First-principles data

zirconium chromium germanide (ZrCr2Ge2) [I4/mmm, no. 139], 7.5 GPa | optB86b-vdW | DOS within ~0.2 eV of EF: 0.748 states/eV per atom | maximum spin magnetic moment on a single atom: 1.453 μB
As2Ga4In3P5 [R3m, no. 160] | DFT-r2SCAN | cell volume per atom: 23 Å³ per atom
palladium sulfide (PdS2) [Pnnm, no. 58], (100) biaxial strain, ε = +1.2% | DFT-r2SCAN | cell volume per atom: 18 Å³ per atom; vs experimental value: unstrained PdS2 (Pbca): volume 18.99 Å³/atom (diffraction)
Mo3S2Se6V [Pm, no. 6], (001) biaxial strain, ε = +2.4% | r2SCAN+D3(BJ) | DOS within ~0.4 eV of EF: 0.301 states/eV per atom | E(ε) − E(0): 14.82 meV atom⁻¹ | mean in-plane stress σ∥ (positive = tensile): 5.025 GPa
SC16 AsGa [Pa-3, no. 205], (001) biaxial strain, ε = +1.6% | GAM | E(ε) − E(0): 3.284 meV atom⁻¹ | mean in-plane stress σ∥ (positive = tensile): 1.631 GPa
BCCoSc [Pmc2_1, no. 26] | DFT-HSE06 | DOS within ~0.4 eV of EF: 0.318 states/eV per atom
PbCO3 [Pmmn], at 8 GPa | r2SCAN+rVV10 (remark: doubtful) | reciprocal of the direction-averaged inverse hole effective mass: 2.413 m_e
HfFePd6 [P4/mmm], -2.4% biaxial strain in the (001) plane | PET-OMat-S (machine-learned potential) | E(ε) − E(0): 13.51 meV atom⁻¹ | mean in-plane stress σ∥ (positive = tensile): -6.253 GPa
strontium iron selenide (SrFe2Se4) [I4/m, no. 87], (001) biaxial strain, ε = +0.8% | SevenNet-0 (machine-learned potential) | E(ε) − E(0): 0.468 meV atom⁻¹ | mean in-plane stress σ∥ (positive = tensile): 0.385 GPa
ruthenium tantalum oxide (RuTaO4) [P2/c, no. 13] | DFT-r2SCAN | cell volume per atom: 11 Å³ per atom
Al2Mg3O8Si [Cm, no. 8], (010) biaxial strain, ε = +1% | DD-PBE0 | calculated min. direct gap: 6.718 eV
Sr2AsI [R-3m] | DFT-PBEsol | ΔEf: -1.5 eV per atom